Calculated properties

| Formula | Space group | Case | Theory | Result | experimental value |
|---|---|---|---|---|---|
| 4H-stannic sulfide | P6_3mc | free-standing 2D crystal, 3 layers thick | HSE06@PBE | computed band gap 2.1 eV | bulk SnS2 (4-layer polytype, P63mc): band gap = 2.22 eV (optical absorption) |
| gold | - | (110) thin film, ca. 9 Å thick, outermost gold exchanged for nickel | GGA-PBEsol | net moment 0.2 μB per atom | - |